Simulation summary

* SnHgS2 (P4/mmm): vdW-DF-C09 average volume per atom 22.0 A^3/atom
* Ti2Hf2C3N (R-3m), +1% biaxial strain in the (0001) plane: PET-OMat-S (machine-learned potential) average volume per atom 11.4 A^3/atom
* RuNi7 (Im-3m): SevenNet-l3i5 (machine-learned potential) average volume per atom 11.2 A^3/atom
* SnGeSi4 (Imm2): GFN1-xTB (tight binding) average volume per atom 23.9 A^3/atom
* HfTi3N4 (Cmmm), +1% biaxial strain in the (001) plane: DFT (PBEsol) average volume per atom 10.0 A^3/atom
* MnFeCo3Pd3 (P4mm): PET-OMat-S (machine-learned potential) average volume per atom 13.1 A^3/atom
* WZrK2S6 (P4/mmm): DFT (PBEsol) average volume per atom 22.8 A^3/atom
* SnBi2CaO6 (R-3), +0.75% biaxial strain in the (0001) plane: MACE-MPA-0+D3(BJ) (machine-learned potential) average volume per atom 15.3 A^3/atom
* γ-Zn8Cu5, +0.5% biaxial strain in the (001) plane: PET-OMat-S (machine-learned potential) average volume per atom 13.5 A^3/atom; vs lab value: unstrained Zn8Cu5 (I-43m): volume = 13.46 Å³/atom (diffraction)
* In4P2AsSb (P-4m2): DFT (PBE) average volume per atom 29.6 A^3/atom
* 1T-IrTe2, -1.5% biaxial strain in the (11-20) plane: PBE+D3(BJ) average volume per atom 23.3 A^3/atom; vs lab value: unstrained IrTe2 (C2): volume = 23.77 Å³/atom (100 K, diffraction)
* ordered Mo0.25W0.75Te2 (Pm), -1.2% uniaxial strain along [100]: PBE+D3(BJ) average volume per atom 24.5 A^3/atom